Simulation summary

## B1 RbH(110) surface, 10.5 Å film
HSE06@PBE results
calculated band-gap energy: 3.09 eV
experimental value: bulk RbH (Fm-3m): band gap = 4.91 eV (powder, optical transmission)

## RuSi2 (Fm-3m)
LAK results
calculated band-gap energy: 0.00 eV

## orthorhombic HfZr2NbTi4Si8 (Pmm2)
DFT-PBE results
calculated band-gap energy: 0.00 eV

## cubic YPtBi(110) surface (F-43m), 7.2 Å film
DFT-r2SCAN results
calculated band-gap energy: 0.00 eV

## tetragonal MoNi(110) surface (P4/mmm), 11.1 Å film
DFT-PBE results
calculated band-gap energy: 0.00 eV

## rhombohedral BiSbTe3 (R3m), atomically thin sheet, 3 layers
PBE+D3(BJ) results
calculated band-gap energy: 0.35 eV

## orthorhombic CsI3(001) surface (Pnma), 15.7 Å film
DFT-PBE results
calculated band-gap energy: 1.95 eV
experimental value: bulk CsI3 (Pnma): band gap = 1.79 eV (single crystal)

## powellite (CaMoO4), (001) surface plane, 11.6 Å film
DFT-PBE results
calculated band-gap energy: 3.30 eV
experimental value: bulk CaMoO4 (tetragonal scheelite, I41/a): band gap = 4.5 eV (single crystal, optical absorption)

## monoclinic ZrPt2Se3Te3 (Cm), atomically thin sheet, 2 layers
r2SCAN+D3(BJ) results
remark: doubtful: the gap is so narrow that the bands may be crossed or inverted
calculated band-gap energy: 0.11 eV

## monoclinic ordered CoGe0.5Si0.5(100) surface (P21), 18.1 Å film
DFT-PBE results
calculated band-gap energy: 0.00 eV

## tetragonal rutile SnO2(100) surface, 7.2 Å film
HSE06@PBE results
calculated band-gap energy: 2.95 eV
experimental value: bulk SnO2 (P42/mnm): band gap = 3.6 eV (300 K, optical)

## monoclinic TiPtSe2Te2 (Pm)
DFT (LDA) results
calculated band-gap energy: 0.00 eV

## tetragonal PbWS4 (I41/a)
DFT-PBEsol results
calculated band-gap energy: 0.72 eV

## orthorhombic Ge2NBr (Pmn21)
GLLB-SC results
calculated band-gap energy: 1.40 eV

## trigonal MoNbAs2(10-10) surface (P-3m1), 5.8 Å film
r2SCAN+SOC results
calculated band-gap energy: 0.00 eV

## rhombohedral ordered ZnS0.5Se0.5 (R3m)
r2SCAN+rVV10 results
calculated band-gap energy: 2.06 eV